First-principles data

compound  space group  method  result  expt.
Ho12Pt7In  I4/mcm  DFT (r2SCAN)  electronic density of states N(EF) with SO coupling 0.71 per eV per atom  -
Y4SiTe2S  P2/m  r²SCAN+rVV10  lightness (L*) 63; a* 2; CIELAB b* 2; CIELAB chroma C* 3  -
CuV6O15  P1  r²SCAN+U  mean Cu Bader volume 12.3 Å³; mean V Bader volume 6.8 Å³; mean O Bader volume 13.7 Å³  -
cupric fluoride  Cmmm  DFT (r2SCAN)  a-axis hole mass mh,a 2.8 m_0; hole effective mass along the b axis 3.5 m_0; effective mass of holes in the c direction 6.6 m_0  -
Nb2WSe2S4  Cm  r²SCAN+rVV10  bare plasma frequency ωpl 2.62 eV; vF,rms 2.95 ×10⁵ m/s; ρ0λ product 21.9 ×10⁻¹⁶ Ω m²; minimum plasma energy ħω_p 0.40 eV; maximum Drude plasma frequency 3.20 eV; best-axis ρλ 14.7 ×10⁻¹⁶ Ω m²  -
BaCaPuO6  P-31c  r²SCAN shifted to the HSE06 gap+SOC  RI at 589 nm (polarization ⊥ c) 2.33; refractive index n in the crystallographic c direction at λ = 589 nm 2.29  -
SrLaCuSbO6  Pc  DFT (r2SCAN)  electron effective mass along the b axis 5.2 m_0; a-axis electron effective mass 8.3 m_0  -
strontium titanium oxide  P4mm  hybrid DFT (HSE06)  computed smallest direct band-gap energy Eg,dir 3.81 eV; bandgap calculated with spin–orbit coupling (SOC) 3.35 eV  SrTiO3 (Pm-3m): band gap = 3.24 eV (powder, diffuse reflectance); SrTiO3 (perovskite, Pm-3m): smallest direct gap = 3.75 eV (ellipsometry)
V8Cr2Co  C2/m  DFT (r2SCAN)  reflectance at a wavelength of 450 nm 55 %; reflectance at a wavelength of 550 nm 59 %; reflectance at a wavelength of 633 nm 62 %; reflectance at a wavelength of 650 nm 63 %  -
RbLiTeO4  I-4  DFT (r2SCAN)  unsigned quadrupole coupling constant (QCC) of Li 0.095 MHz; Li NQR frequency ν_NQR (highest line) 0.048 MHz; electric field gradient Vzz at Te -0.187 ×10²¹ V/m²; Te-site field-gradient asymmetry parameter 0.00; electric field gradient Vzz at O 14.7 ×10²¹ V/m²; O-site field-gradient asymmetry parameter 0.03  -
Li3Tl3CaI8  R-3m  r²SCAN+rVV10  nearest-neighbour Li–I distance 3.02 Å; nearest-neighbour Ca–I distance 3.13 Å; nearest-neighbour Tl–I distance 3.45 Å  -
Bi2MnF12  P1  r²SCAN+U  nearest-neighbour Mn–F distance 1.74 Å; nearest-neighbour Bi–F distance 1.97 Å  -
Li2AgPbCl6  C2/c  r²SCAN+rVV10  E_above_hull 43 meV/atom; E_coh 3.16 eV per atom; volumetric mass density 3.90 g/cm3; formation energy per atom including spin-orbit coupling -1.386 eV per atom  -
Y4CTe  C2/c  DFT (r2SCAN)  net spin moment with SOC 0.37 μB per formula unit  -
MnFe2Ga3  Cmmm  DFT (r2SCAN)  closest Fe–Fe contact distance 2.60 Å; nearest-neighbour Fe–Ga distance 2.63 Å; nearest-neighbour Mn–Ga distance 2.65 Å  -
RuOI2  Immm  hybrid DFT (HSE06)  computed E_gap 0.48 eV  -